Calculated properties

Q: What does r²SCAN+rVV10 give for Ca5Mn3O8 (space group F222)?
A: The magnetic moment is 0.00 μB/atom.

Q: What does GGA-PBE give for Li2CuMn3O8 (space group C2/m)?
A: The mass density is 4.35 g/cm³, the E_hull (compound itself excluded from the hull) is 12 meV/atom and the cohesive energy per atom is 4.77 eV/atom.

Task: estimate the GW (G0W0@r²SCAN) result for BrO12P3Sr5 (space group P63/m).
Answer: calculated energy gap 8.08 eV

Task: estimate the r²SCAN result for PrPt3Hg5 (space group Amm2).
Answer: average volume per atom 21.4 Å³/atom

Q: What does r²SCAN give for La2Mo5N9 (space group P4/mmm)?
A: The formation energy per atom is -0.82 eV/atom.

Task: estimate the r²SCAN+D4 result for C6Cl6O2 (space group P21/c).
Answer: calculated direct gap Eg^dir 1.54 eV

Q: What does r²SCAN+U give for Al2MnNiO6 (space group R3)?
A: The shear modulus is 135.9 GPa and the Young's modulus E is 342 GPa.

Task: estimate the r²SCAN result for GePaPt (space group Imm2).
Answer: mass density 13.97 g/cm³, E_hull (compound itself excluded from the hull) -137 meV/atom, cohesive energy per atom 6.27 eV/atom and electronic DOS g(EF) 0.43 per eV per atom

Q: What does r²SCAN+rVV10 give for Br5Cs3Sr (space group C2/c)?
A: The average volume per atom is 42.0 Å³/atom.

Task: estimate the r²SCAN+rVV10 result for ClH phase III.
Answer: average volume per atom 18.0 Å³/atom
In experiments on ClH (Cmc21), the volume is 19.77 Å³/atom (diffraction).

Task: estimate the HSE result for Ac2CoNiO6 (space group R-3).
Answer: electronic band gap at the HSE06 level 0.76 eV

Task: estimate the r²SCAN+rVV10 result for Ge2Te5Tl4 (space group P-1).
Answer: shear modulus 10 GPa and Young's modulus E 25 GPa